First-principles data

Calculations on CaYZn4 [Imm2, orthorhombic] with r²SCAN yield an atomic volume of 20.1 Å^3/atom. Calculations on BaRu2Al5 [C2/m, monoclinic] with r²SCANh yield an atomic volume of 21.0 Å^3/atom. Calculations on YbAgSn [P-6m2] with r²SCAN yield an atomic volume of 23.8 Å^3/atom. In the lab, YbAgSn (P-6m2) shows a volume of 24.03 Å³/atom (diffraction). Calculations on CsVTeO6 [Ima2, orthorhombic] with r²SCAN yield an atomic volume of 14.3 Å^3/atom. With r²SCAN, we obtain for Au2Zn [P-3m1, trigonal] an atomic volume of 16.5 Å^3/atom. With r²SCAN+rVV10, we obtain for TiH6C2P2O6 [P63] an atomic volume of 12.2 Å^3/atom. With r²SCAN, we obtain for Co3Si [Cmcm, orthorhombic] an atomic volume of 10.5 Å^3/atom. Calculations on Cu2HfI6 [P2_1/c, monoclinic] with r²SCAN+rVV10 yield an atomic volume of 35.7 Å^3/atom.